{"compound": "VWSe₄", "space_group": "#14", "system": "spins ferromagnetic", "method": "r²SCAN+rVV10", "remark": "doubtful: it includes the strain energy of another functional's geometry", "ΔE_f [eV/atom]": -0.5}
{"compound": "Al₂GaScN₄", "space_group": "#10", "method": "PET-MAD-S 1.6 (machine-learned potential)", "remark": "without LO-TO splitting", "maximum zone-center phonon frequency (no LO-TO splitting) [cm⁻¹]": 755}
{"compound": "GaGeInO4", "space_group": "R3m", "method": "r²SCAN", "lowest zone-center optical phonon frequency (negative if imaginary) [cm⁻¹]": 49.31}
{"compound": "greenockite (CdS)", "system": "-0.8% biaxial strain in the (0001) plane", "method": "LDA", "strain energy [meV per atom]": 0.974, "average in-plane stress (σ_xx + σ_yy)/2 (tensile > 0) [GPa]": -0.801}
{"compound": "Cu2InAlO4", "space_group": "P2/m", "method": "LDA+U", "remark": "doubtful", "directional harmonic mean hole mass ⟨1/m_h*⟩⁻¹ [m_0]": 2.678}
{"compound": "SnBa₂O₄", "space_group": "#139", "system": "on the lattice of Ba2PbO4", "method": "HSE06@PBE", "computed bandgap [eV]": 3.8}
{"compound": "MoZrH", "space_group": "#38", "method": "PET-OMat-S (machine-learned potential)", "bulk modulus B_0 [GPa]": 149}
{"compound": "Mo₂PS₂", "space_group": "#166", "system": "at 4.5 GPa", "method": "LDA", "computed bandgap [eV]": 0.0}
{"compound": "Nb₂TaSrO₆", "space_group": "#38", "system": "-2% biaxial strain in the (100) plane", "method": "r²SCAN", "remark": "doubtful", "strain energy [meV per atom]": 15.17}
{"compound": "α-quartz SiO₂", "space_group": "#154", "method": "r²SCAN", "mean atomic volume [Å³ per atom]": 13, "lab value": "volume = 12.56 Å³/atom (298 K, diffraction)"}
{"compound": "MgZnO2", "space_group": "P3m1", "method": "SevenNet-l3i5 (machine-learned potential)", "single-crystal elastic constant C44 [GPa]": 42.39, "ν_VRH": 0.341, "isotropic aggregate V_P [km s⁻¹]": 6.574, "S-wave velocity of the polycrystalline material [km s⁻¹]": 3.231, "Debye temperature derived from elastic moduli [K]": 467.6}
{"compound": "Al₄CuRu", "space_group": "#129", "system": "-2% biaxial strain in the (001) plane", "method": "PET-OMat-S (machine-learned potential)", "strain energy [meV per atom]": 4.757, "average in-plane stress (σ_xx + σ_yy)/2 (tensile > 0) [GPa]": -2.291}
{"compound": "Sn₂Cd₂S₃Te", "space_group": "#47", "system": "at 1 GPa", "method": "PBE", "mean atomic volume [Å³ per atom]": 24}
{"compound": "ZnSiN₂", "space_group": "#156", "system": "-0.75% biaxial strain in the (0001) plane", "method": "PET-OMat-S (machine-learned potential)", "strain energy [meV per atom]": 1.403, "average in-plane stress (σ_xx + σ_yy)/2 (tensile > 0) [GPa]": -2.814}
{"compound": "HfTiV2O8", "space_group": "C222", "system": "-0.5% biaxial strain in the (010) plane", "method": "PBE", "net magnetic moment μ [μ_B/atom]": 0.2}
{"compound": "hexagonal close-packed Rh", "method": "PBEsol", "lattice parameter along the a axis [Å]": 2.688, "cell parameter along the c axis [Å]": 4.329, "density [g/cm^3]": 12.62, "average nearest-neighbour interatomic distance [Å]": 2.663, "lab value": "Rh (fcc, Fm-3m): density = 12.4 g/cm³ (298 K)"}